DFT results

crystal & symmetry & system & functional & result & measured \\
\hline
MgWOsZn & F-43m & - & HSE & computed least direct gap 1.18 eV; computed band gap with spin-orbit coupling 0.09 eV & - \\
orthorhombic RuTeS & #29 & - & r2SCAN+rVV10 & computed least direct gap 0.95 eV & - \\
orthorhombic CsZnScS3 & #63 & - & HSE & computed least direct gap 3.24 eV & - \\
Na2(NO2)(NO3) & C2 & no spin & r²SCAN & computed least direct gap 3.17 eV & - \\
trigonal SrCd2As2 & #164 & - & r²SCAN & computed least direct gap 0.67 eV & - \\
triclinic LiNiAlBr6 & #2 & - & HSE & computed least direct gap 3.73 eV; computed band gap with spin-orbit coupling 3.12 eV & - \\
orthorhombic CuBSe2 & #33 & - & r2SCAN+rVV10 & computed least direct gap 2.13 eV & - \\
orthorhombic TiTaFeCoAs2 & #31 & - & GGA-PBEsol & computed least direct gap 1.49 eV & - \\
orthorhombic Ag2SiSe3 & #36 & - & HSE & computed least direct gap 1.80 eV; computed band gap with spin-orbit coupling 1.47 eV & - \\
Cd3BeTe4 & P63mc & - & r2SCAN+rVV10 & computed least direct gap 1.69 eV & - \\
orthorhombic MnTiN2 & #33 & - & HSE & computed least direct gap 2.89 eV; density 4.37 g/cm³; energy above competing phases -46 meV/atom & - \\
rhombohedral MgSi4C4O & #160 & - & HSEsol & computed least direct gap 4.16 eV; density 3.30 g/cm³; energy above competing phases 46 meV/atom & - \\
rhombohedral lithium tungstate & #148 & - & PBE0 & computed least direct gap 7.72 eV; computed band gap with spin-orbit coupling 7.64 eV; density 4.54 g/cm³ & optical gap = 3.5 eV (indirect-transition Tauc fit, Kubelka-Munk Tauc plot) \\
orthorhombic BaZnSe2 & #62 & - & HSE & computed least direct gap 2.45 eV; computed band gap with spin-orbit coupling 2.38 eV & - \\
monoclinic sodium cuprate(III) & #14 & - & r2SCAN+U+rVV10 & computed least direct gap 1.46 eV & - \\
tetragonal GaAl2N3 & #119 & - & HSE & computed least direct gap 4.56 eV & GaAl2N3 (alloy, P63mc): band gap = 4.87 eV (film, optical transmittance and reflectance) \\